{"formula": "ordered HgS0.625Se0.375", "sg": "P3m1", "xc": "PET-OMat-S (machine-learned potential)", "remark": "without LO-TO splitting", "top optical phonon [cm⁻¹]": 256}
{"formula": "ordered Sb2P1.5As1.5Al", "sg": "P3m1", "xc": "SevenNet-l3i5 (machine-learned potential)", "remark": "without LO-TO splitting", "top optical phonon [cm⁻¹]": 429}
{"formula": "TiPb2SiO6", "sg": "Fm-3m", "xc": "PBEsol", "bulk modulus [GPa]": 206}
{"formula": "Co6NbGe3Si3", "sg": "P6mm", "case": "+1.5% shear strain between [0001] and [1-100]", "xc": "PBE", "calculated band gap [eV]": 0.0}
{"formula": "wurtz-stannite GaCd2AgS4", "xc": "PBEsol", "hole mass (harmonic mean over directions) [m_e]": 0.371}
{"formula": "BaPO2I", "sg": "Cmcm", "xc": "PBEsol", "hole mass (harmonic mean over directions) [m_e]": 2.991}
{"formula": "Cd6S3SeTe2", "sg": "P3m1", "case": "-1.5% uniaxial strain along [11-20]", "xc": "PET-OMAD-S (machine-learned potential)", "volume [Å³ per atom]": 28}
{"formula": "MnS2", "sg": "Pa-3", "xc": "HSE06", "largest spin moment on one atom [μB]": 1.131, "experiment": "MnS2 (pyrite, Pa-3): ordered moment 5 μB (for Mn)"}
{"formula": "MgI2", "sg": "P4/mmm", "xc": "MACE-MPA-0 (machine-learned potential)", "remark": "doubtful: it includes the strain energy of another functional's geometry", "energy of formation [eV per atom]": -0.8, "experiment": "MgI2 (P-3m1): formation enthalpy -86.8 kcal/mol (298 K)"}
{"formula": "MnP-type NiSi", "xc": "PBE", "density of states within about 0.2 eV of the Fermi level [states/eV per atom]": 0.265}
{"formula": "MoVS2Se2", "sg": "P3m1", "case": "+1.5% biaxial strain in the (0001) plane, other dimensions held", "xc": "PBE+D3(BJ)", "remark": "doubtful: the average over energy may be far from the value at the Fermi level itself, and can even change the other way", "density of states within about 0.2 eV of the Fermi level [states/eV per atom]": 0.286}
{"formula": "ordered Hg0.5Zn0.5S", "sg": "P3m1", "case": "-1.6% biaxial strain in the (0001) plane", "xc": "PBE", "calculated band gap [eV]": 0.2}
{"formula": "GaInO3", "sg": "Cm", "case": "+3.6% biaxial strain in the (001) plane", "xc": "PBEsol", "mean electron mass [electron masses]": 0.17}
{"formula": "ordered Ga0.25Al0.75N", "sg": "P3m1", "case": "-0.5% biaxial strain in the (0001) plane", "xc": "PBEsol", "static permittivity": 9}
{"formula": "Ni6PtFe", "sg": "P4/mmm", "case": "+3.6% shear strain between [110] and [001]", "xc": "EAM (force field)", "energy relative to the unstrained cell [meV/atom]": 5.252, "shear stress [GPa]": 4.163}
{"formula": "MgZnSn2O6", "sg": "R3", "xc": "SevenNet-0 (machine-learned potential)", "lowest optical phonon at the zone centre (negative if imaginary) [cm⁻¹]": 117.2}
{"formula": "rock-salt TiC", "xc": "r²SCAN", "density of states within about 0.2 eV of the Fermi level [states/eV per atom]": 0.125, "shear modulus (Hill average) [GPa]": 194.1, "Young's modulus (Hill average) [GPa]": 466.9, "elastic constant C12 [GPa]": 127.5, "elastic constant C44 [GPa]": 189.2, "transverse speed of sound in a polycrystal [km/s]": 6.301, "experiment": "shear modulus 178 GPa (ceramic, 96% dense, pulse-echo ultrasonic), Young's modulus 448 GPa (cubic), C12 113 GPa, C44 175 GPa (NaCl structure), transverse speed of sound 6.1 km/s (ceramic, 96% dense, pulse-echo ultrasonic)"}
{"formula": "CuSiO3", "sg": "Pmn21", "case": "at 0.5 GPa", "xc": "r2SCAN+D4", "density of states within about 0.2 eV of the Fermi level [states/eV per atom]": 0.293}
{"formula": "ReW3", "sg": "R-3m", "xc": "r²SCAN", "density of states within about 0.2 eV of the Fermi level [states/eV per atom]": 0.631, "mean Fermi velocity [10⁵ m/s]": 7.074}
{"formula": "ordered BiIn0.5Ga0.5O3", "sg": "P-6m2", "xc": "r²SCAN", "hole mass (harmonic mean over directions) [m_e]": 1.314}
{"formula": "TiCuAl2", "sg": "P4/mmm", "xc": "PBEsol", "volume [Å³ per atom]": 14}
{"formula": "TmHg", "sg": "Pm-3m", "xc": "PBEsol", "density of states within about 0.2 eV of the Fermi level [states/eV per atom]": 4.182, "mean Fermi velocity [10⁵ m/s]": 0.908, "spin polarisation near the Fermi level [%]": -87.05, "largest spin moment on one atom [μB]": 1.280}
{"formula": "ordered W0.5Mo0.5Se1.5Te0.5", "sg": "P3m1", "xc": "PBE+D3(BJ)", "volume [Å³ per atom]": 21}
{"formula": "Te3MoO12", "sg": "Pmm2", "case": "on the lattice of W3MoO12", "xc": "PBEsol", "mean distance to the nearest neighbour [Å]": 1.874, "mean distance from the Te site to its 5 nearest neighbours [Å]": 1.902}
{"formula": "beta-Mg3As2", "sg": "P-3m1", "xc": "PBEsol", "remark": "without LO-TO splitting", "top optical phonon [cm⁻¹]": 284}
{"formula": "Li8SiO6", "sg": "P63cm", "xc": "PBE", "calculated band gap [eV]": 4.7}
{"formula": "NbZr2CN2", "sg": "Pm", "xc": "MACE-MPA-0 (machine-learned potential)", "remark": "without LO-TO splitting", "top optical phonon [cm⁻¹]": 589}
{"formula": "CuCrAs", "sg": "P-62m", "xc": "AM05", "remark": "not the ground state; doubtful: it includes the strain energy of another functional's geometry", "energy of formation [eV per atom]": 0.1}
{"formula": "ZrTiC", "sg": "R3m", "xc": "PBE", "volume [Å³ per atom]": 15}
{"formula": "cubic NiLaO3", "case": "at 3 GPa", "xc": "PBEsol", "volume [Å³ per atom]": 11, "experiment": "NiLaO3 (R-3c) at ambient pressure: volume 11.25 Å³/atom (diffraction)"}
{"formula": "Ta2LuLaO8", "sg": "C2", "case": "+2% biaxial strain in the (001) plane, other dimensions held", "xc": "HSE06@PBE", "calculated band gap [eV]": 6.0}
{"formula": "ordered LiTa0.5Nb0.5S3", "sg": "R3", "xc": "PBE", "calculated band gap [eV]": 0.9}